InGa2As3 (space group Imm2), at 2 GPa by DFT (r2SCAN) -> volume 24 Å³ per atom
1T-CrTe2 (space group P-3m1) by rev-vdW-DF2 -> lattice constant a 3.796 Å, lattice constant c 6.059 Å, density 6.748 g/cm³, mean distance to the nearest neighbour 2.683 Å, shortest distance from Cr to another atom 2.683 Å [measured: a = 3.788, c = 6.103 Å (powder X-ray diffraction)]
Al3N4Y (space group #221), at the lattice parameters of YSc3N4 by DFT (PBEsol) -> mean distance to the nearest neighbour 2.292 Å, mean distance from the Al site to its 6 nearest neighbours 2.292 Å
Al2CdSe2Te2 (space group #40), ordered, space group C2, 50% unlike pairs by PET-OMAD-S (machine-learned potential) -> volume 29 Å³ per atom
LiMgHBr2 (space group P2/m) by MACE-MPA-0 (machine-learned potential) (remark: without LO-TO splitting) -> highest zone-center phonon frequency 1386 cm⁻¹
NbRh (space group #51), +2% [010] uniaxial strain by SCAN -> density of states within about 0.2 eV of the Fermi level 0.974 states/eV per atom, mean Fermi velocity 3.993 10⁵ m/s
cubic perovskite strontium titanium oxide, (001) plane strained biaxially by +1.5% by DFT (LDA) -> energy relative to the unstrained cell 6.584 meV/atom, mean in-plane stress, positive in tension 5.952 GPa
half-Heusler NiSbSc by DFT (PBEsol) (remark: doubtful) -> formation energy -1.0 eV per atom
Mo2Si10W3 (space group #12) by SevenNet-0 (machine-learned potential) (remark: without LO-TO splitting) -> highest zone-center phonon frequency 351 cm⁻¹
HfZrN2 (space group P-6m2), +1.5% biaxial strain in the (11-20) plane by PET-MAD-S 1.6 (machine-learned potential) -> energy relative to the unstrained cell 8.988 meV/atom, mean in-plane stress, positive in tension 7.993 GPa
SSeZr (space group #160) by GFN1-xTB (tight binding) (remark: doubtful: it relaxed to a cell whose proportions differ from the given one's by over 8%) -> volume 22 Å³ per atom
MnRh (space group #221) by DFT (PBEsol) -> largest spin moment on one atom 3.312 μB, Drude plasma energy (mean over directions) 6.013 eV, resistivity times mean free path, ρλ (mean over directions) 7.484 10⁻¹⁶ Ω m², Poisson's ratio (Hill average) 0.301, longitudinal speed of sound in a polycrystal 5.846 km/s, transverse speed of sound in a polycrystal 3.122 km/s [measured: MnRh (tetragonal CuAu (L1_0) type, P4/mmm): ordered moment = 2.3 μB (for Mn, 77 K, neutron diffraction)]
Al9NbTa2 (space group #69), +1.6% [001] uniaxial strain by DFT (PBE) -> lattice constant a 5.448 Å, lattice constant b 8.569 Å, lattice constant c 16.63 Å, density 5.968 g/cm³, mean distance to the nearest neighbour 2.724 Å, shortest distance from Ta to its first shell of neighbours 2.724 Å
HfO8Zr3 (space group #121) by DFT (PBEsol) -> mean electron effective mass 0.79 electron masses
GeO4Sn (space group #113) by DFT (PBEsol) -> volume 11 Å³ per atom
CSTl2V (space group #187) by DFT (r2SCAN) (remark: doubtful: it includes the strain energy of another functional's geometry) -> formation energy 0.1 eV per atom
copper gallium disulfide (space group #156) by DFT (PBE) (remark: without LO-TO splitting) -> highest zone-center phonon frequency 362 cm⁻¹ [measured: CuGaS2 (chalcopyrite, I-42d): highest zone-centre phonon = 372 cm⁻¹ (Raman spectroscopy)]
AgGaOSe (space group #160), at the lattice parameters of AgGaOS by DFT (LDA) (remark: doubtful) -> mean Fermi velocity 4.715 10⁵ m/s
Rb2Ca2Cl5Br (space group Cmmm) by DFT (PBEsol) -> bulk modulus 25 GPa
Al2GaN4Sc (space group #6), (010) plane strained biaxially by +3% by DFT (r2SCAN) (remark: doubtful) -> hole mass (harmonic mean over directions) 1.312 m_e
2H-tungsten diselenide, (0001) plane strained biaxially by -2.25% by GFN1-xTB (tight binding) -> lowest optical phonon at the zone centre (negative if imaginary) 24.94 cm⁻¹
TaNb2N3 (space group P-6m2), -3% biaxial strain in the (0001) plane by DFT (r2SCAN) -> strain normal to the (0001) plane 1.137 %
AlTaW (space group #187) by DFT (PBEsol) -> density 13.10 g/cm³, mean distance to the nearest neighbour 2.674 Å, lattice constant a 4.607 Å, lattice constant c 2.702 Å, mean distance from the Ta site to its 11 nearest neighbours 2.844 Å
GaAl2P3 (space group P3m1), on the lattice of GaAl2As3 by WC -> computed band gap 1.4 eV